First-principles data

Compound & Symmetry & Case & Method & Remark & Result & experiment \\
\hline
ZnSb2TiS6 & R3 & - & PBEsol & - & mean atomic volume 21.1 Å^3/atom & - \\
Al2SeS & P-6m2 & (0001) in-plane biaxial strain of -2.4% & PET-OMAD-S+D3(BJ) (machine-learned potential) & - & mean atomic volume 21.0 Å^3/atom & - \\
epsilon-indium monoselenide & P-6m2 & (0001) in-plane biaxial strain of +2% & PBE+D3(BJ) & - & mean atomic volume 29.7 Å^3/atom & - \\
TiNiAl2 & I4/mmm & - & MACE-MPA-0 (machine-learned potential) & - & mean atomic volume 13.8 Å^3/atom & - \\
YSiGeNbSe8 & I-4m2 & - & r²SCAN & - & mean atomic volume 25.8 Å^3/atom & - \\
Ca2OsO4 & Cmce & - & rSCAN & doubtful: it includes the strain energy of another functional's geometry & E_f -2.31 eV per atom & - \\
Co4GaGe3 & Pmc21 & - & PET-OMat-S (machine-learned potential) & - & mean atomic volume 13.3 Å^3/atom & - \\
MgTe & Fm-3m & started as P3121 & r2SCAN+D3(BJ)-ATM & - & mean atomic volume 25.9 Å^3/atom & MgTe (P63mc): volume 32.42 Å³/atom (diffraction) \\
B2 VRu & - & - & WC & - & calculated band-gap energy 0.00 eV & band gap 0 eV (CsCl type, a metal, no gap) \\
InGa3Al4N8 & Cm & +1% [001] uniaxial strain & r²SCAN & - & average electron effective mass 0.25 m0 & - \\
KNaSbNbO6 & F-43m & (110) in-plane biaxial strain of +3% & PBE & doubtful & harmonic average of the effective mass of holes over crystal directions 1.519 m0 & - \\
InGaTe2 & - & two-dimensional crystal & PBE & - & calculated band-gap energy 1.21 eV & - \\
Ga3AlSb4 & P-4m2 & - & RPBE & - & calculated band-gap energy 0.45 eV & - \\
GaAl & Aem2 & - & MACE-MPA-0 (machine-learned potential) & - & K0 57 GPa & - \\
Ge5Si & P3m1 & - & PBEsol & - & mean atomic volume 22.3 Å^3/atom & - \\
TaCl2I2 & Immm & [010]–[100] shear strain: +4.5% & r2SCAN+D3(BJ) & - & calculated band-gap energy 1.35 eV & - \\
Fe13Ni3 & P4/mmm & - & PBE & - & E_f 0.02 eV per atom & - \\
LiMn2O3 & C2/c & - & MACE-MPA-0 (machine-learned potential) & not the ground state & K0 119 GPa & - \\
arsenic telluride & - & two-dimensional crystal & revPBE+D3 & - & ionization potential 4.76 eV & - \\
In8Te2Se5S & - & two-dimensional crystal & HSE06@PBE & - & calculated band-gap energy 2.24 eV & - \\
IGZO & R3m & - & r²SCAN & - & calculated lowest direct band-gap energy E_dir 1.557 eV & InGaZnO4 (R-3m): band gap 3.27 eV (powder, optical gap) \\
LaVF6 & Cmme & - & r²SCAN & - & net magnetic moment μ 0.25 Bohr magnetons per atom & - \\
Sr5Re5Si6 & Cm & - & PBEsol & - & average distance from the Re site to its first coordination shell 2.619 Å & - \\
Li2VBiO6 & R3 & (0001) in-plane biaxial strain of +2% & PBEsol & - & E_strained − E_unstrained 6.066 meV per atom; average in-plane stress (σxx + σyy)/2 (tensile > 0) 4.742 GPa & - \\